## tetragonal Pb₄HgSe₅ (I4/mmm)
PET-OMat-S (machine-learned potential) results
volume: 29.0 Å³/atom

## monoclinic Sc₂AlGaSiO₈ (Cm), biaxially strained by -1% in the (010) plane
PET-MAD-S 1.6 (machine-learned potential) results
volume: 10.2 Å³/atom

## rutile tin(IV) oxide, biaxially strained by -0.8% in the (001) plane
rigid-ion Morse (force field) results
volume: 11.8 Å³/atom
experiment: unstrained SnO2 (P42/mnm): volume = 11.97 Å³/atom (diffraction)

## PtNi2 (I4/mmm), +1.6% uniaxial strain along [110]
PET-OMat-S (machine-learned potential) results
volume: 12.6 Å³/atom

## rhombohedral Li₂TaSbO₆ (R3̄)
SevenNet-0 (machine-learned potential) results
volume: 10.8 Å³/atom

## zincblende lithium fluoride
SevenNet-0 (machine-learned potential) results
volume: 10.6 Å³/atom
experiment: LiF (Fm-3m): volume = 8.17 Å³/atom (diffraction)

## orthorhombic Co₃Ni₂Si₁₀ (Immm)
GFN1-xTB (tight binding) results
volume: 14.1 Å³/atom

## h-boron nitride (P6₃/mmc)
GFN1-xTB (tight binding) results
volume: 9.2 Å³/atom
experiment: volume = 9.04 Å³/atom (diffraction)